DFT results

When YBiV$_2$O$_8$ [I$\bar{4}$m2] ((110)-plane biaxial strain: -3%) is calculated with mBJ, the calculated energy gap is 3.30 eV. In experiments on unstrained Bi0.5Y0.5VO4 (alloy, I41/amd), the band gap is 2.7 eV (diffuse reflectance onset).
When SrCaNb$_2$O$_6$ [P4/mmm] is calculated with PBE, the calculated energy gap is 0.00 eV.
We ran HSE06@PBE on MgZnW2O8 [P2] and found that its calculated energy gap is 4.87 eV.
We ran PBE on Mg$_3$SnSe$_2$Te$_2$ [Pmmm] and found that its calculated energy gap is 0.00 eV.
When Na$_5$LiS$_6$ [Amm2] is calculated with PBEsol, the calculated energy gap is 0.57 eV.
We ran revTPSS on ZrNbO$_4$ [P$\bar{4}$m2] ((001)-plane biaxial strain: +0.75%) and found that its calculated energy gap is 0.00 eV.
When GeBi$_3$InSe$_7$ [P3m1] is calculated with HSE06, the calculated energy gap is 1.00 eV.
When zinc blende hafnium(IV) carbide [F$\bar{4}$3m] is calculated with rSCAN, the calculated energy gap is 0.56 eV.
When CaPbTi2O6 [Pmm2] is calculated with WC, the calculated energy gap is 2.29 eV.
When a free-standing 2D crystal of molybdenum(IV) selenide is calculated with PBE, the calculated energy gap is 1.45 eV.
When ordered Hf$_{0.5}$Zr$_{0.5}$Se$_2$ [Pc] (ε$_{biax}$ = +2% in the (010) plane, all other strains zero) is calculated with HSE06@PBE, the calculated energy gap is 1.76 eV.
We ran HSE03 on 1T-PtSe2 [P-3m1] and found that its calculated energy gap is 0.00 eV. Experiment gives PtSe2 (1T, P-3m1) a band gap of 0.62 eV (film, bilayer, scanning tunneling spectroscopy).
We ran LDA on Sc$_2$ZrAs$_2$Se$_2$ [Pmmm] ((010)-plane biaxial strain: +1.5%) and found that its calculated energy gap is 0.00 eV.
When TiWO$_5$ [I4mm] (under an applied pressure of 6 GPa) is calculated with vdW-DF-cx, the calculated energy gap is 0.76 eV.
We ran HSE06@PBE on PbGeO2 [Cmc21] (on the lattice of SnGeO2) and found that its calculated energy gap is 2.28 eV.
When InAlPAs [P3m1] (-0.8% biaxial strain in the (0001) plane) is calculated with HSE06@PBE, the calculated energy gap is 1.30 eV.
When Ta2O5 [Pmm2] (-3% biaxial strain in the (001) plane) is calculated with r²SCAN+rVV10, the calculated energy gap is 2.62 eV. Measurements on unstrained Ta2O5 (phase not stated) find a band gap of 4.2 eV (300 K).
When In5P2As3 [R3m] is calculated with HSE06, the calculated energy gap is 0.49 eV. In experiments on In5P2As3 (alloy, F-43m), the band gap is 0.79 eV (film, 77 K, photoluminescence).
When CdZnS2 [P3m1] is calculated with WC, the calculated energy gap is 1.22 eV.
When K$_2$CuGaH$_6$ [Fm$\bar{3}$m] (under an applied pressure of 3 GPa) is calculated with revPBE+D3(BJ), the calculated energy gap is 0.00 eV.
We ran HSE06 on HfSnO$_4$ [P$\bar{4}$m2] and found that its calculated energy gap is 3.20 eV.
We ran PBE on Fe4Co3Ni [Im-3m] (+1% uniaxial strain along [111]) and found that its calculated energy gap is 0.00 eV.
When tetragonal zirconium(IV) oxide is calculated with GW (G0W0@PBE), the calculated energy gap is 5.54 eV. As measured, ZrO2 (P42/nmc) has a band gap of 5.8 eV (tetragonal).
When Y6ScAlN8 [P2/m] (+1.5% uniaxial strain along [100], other dimensions held) is calculated with LDA (remark: doubtful: the gap is so narrow that the bands may be crossed or inverted), the calculated energy gap is 0.06 eV.
We ran PBE on Ag$_3$Li$_3$Ga$_2$ [P$\bar{6}$m2] (lattice fixed to that of Ag$_3$Cu$_3$Ga$_2$) and found that its calculated energy gap is 0.00 eV.
When diamond cubic elemental silicon is calculated with HSE06@PBE, the calculated energy gap is 1.18 eV. In experiments on it, the band gap is 1.17 eV (0 K).
When ordered GeS0.25Se0.25Te0.5 [Pm] ((001) plane strained biaxially by -2%) is calculated with HSE06@PBE, the calculated energy gap is 0.55 eV.
When HfZrNbN$_3$ [P3m1] (ε$_{biax}$ = +1.5% in the (0001) plane, all other strains zero) is calculated with PBE, the calculated energy gap is 0.00 eV.
When Si2CGe [P3m1] (+1.6% biaxial strain in the (11-20) plane) is calculated with PBE, the calculated energy gap is 0.00 eV.
We ran PBE on ScAl5N6 [P3m1] and found that its calculated energy gap is 3.07 eV.
When HgBi$_2$TiO$_6$ [P4mm] (under an applied pressure of 4 GPa) is calculated with PBEsol, the calculated energy gap is 1.85 eV.
We ran HSE06@PBE on SnGeSi$_2$O$_8$ [P3] ((0001)-plane biaxial strain: +2.4%) and found that its calculated energy gap is 5.32 eV.